Calculated properties

| Crystal | Symmetry | System | Method | Remark | Result | observed |
|---|---|---|---|---|---|---|
| defect chalcopyrite manganese gallium selenide | - | -2.4% (001) biaxial strain | PBEsol+DMFT | - | largest screened d-shell local moment in the paramagnetic phase 4.796 μ_B; max. d-shell μ_inst 4.818 μ_B | - |
| PbSnS2 | R3m | - | revPBE0 | without LO-TO splitting | ω_max(Γ) 255 1/cm | - |
| La2SeF2Cl2 | R-3m | - | LDA | - | orientationally averaged effective hole mass (harmonic average) 0.923 mₑ | - |
| TaCo2Al | Fm-3m | -2.25% uniaxial strain along [110], other dimensions held | WC | - | density of states within about 0.2 eV of the Fermi energy 0.491 states/eV per atom; average electron speed at the Fermi level 2.741 10⁵ m/s; spin polarization ratio near the Fermi energy 10.32 %; highest spin moment of any atom 0.982 μ_B | unstrained TaCo2Al (Fm-3m): ordered moment = 0.75 μB (for Co) |
| Rb2TlInBr4 | P2/m | keeping the K2TlInBr4 lattice | HISS+SOC | - | calculated minimum vertical band gap 3.545 eV | - |
| Li2SrI4 | C2/m | - | HSE06 | - | mean distance d_avg of the 6 nearest atoms from the Sr site 3.295 Å | - |
| MgSnHg2S4 | Cm | - | PBEsol+D3(BJ) | - | calculated bandgap 0.00 eV | - |
| YNbO4 (yttrium niobate) | F-43m | - | r²SCAN | without LO-TO splitting | ω_max(Γ) 957 1/cm | YNbO4 (M fergusonite (monoclinic), C2/c): highest zone-centre phonon = 815 cm⁻¹ (powder, Raman-active modes only, Raman spectroscopy) |
| PbB2Se3S | C2 | - | r²SCAN | - | mean separation ⟨d⟩ between selenium and its 2 closest neighbors 2.076 Å; mean separation ⟨d⟩ between sulfur and its 2 closest neighbors 1.916 Å | - |
| Zr2Mo3N5 | P-6m2 | - | optB88-vdW | - | density of states within about 0.2 eV of the Fermi energy 0.429 states/eV per atom | - |
| BaSr2LaO4 | Cm | - | r²SCAN | - | volume per atom 18.0 A^3/atom | - |
| Li3Bi (lithium bismuthide) | P6_3/mmc | keeping the Li3Sb lattice | HSE06 | - | nearest-neighbor distance averaged over all atoms 2.683 Å; mean distance d_avg of the 11 nearest atoms from the Bi site 2.882 Å | - |